Calculated properties

At the PET-OMat-S (machine-learned potential) level, ZnCu2Ge in Fm-3m (remark: doubtful: the cell is unstable against strain in DFT) shows a C11 of 77.98 GPa, a C12 of 106.2 GPa and a C44 of 17.88 GPa.
According to GW (G0W0 from PBE), rock-salt SrTe in Fm-3m, cubic (+1.2% biaxial strain in the (110) plane) has a calculated energy gap of 2.73 eV. When unstrained SrTe (Fm-3m) is measured, the smallest direct gap is 3.6 eV (optical spectroscopy).
At the PBEsol on HSE06 bands + spin-orbit coupling level, ScInGaN3 (scandium indium gallium nitride) in P3m1, trigonal shows a basal-plane μ_p at 300 K of 69.89 cm2/V·s, a hole mobility μ_h along [001] at 300 K of 105.5 cm2/V·s, a mean in-plane hole mobility at 300 K (plane of strain) of 69.89 cm2/V·s and a hole mobility perpendicular to the strained plane at 300 K of 105.5 cm2/V·s.
At the GGA-PBEsol level, C3 Si2 Ti1 in P3m1, trigonal (-1.5% biaxial strain in the (0001) plane) shows a strain perpendicular to the (0001) plane of 0.661 %.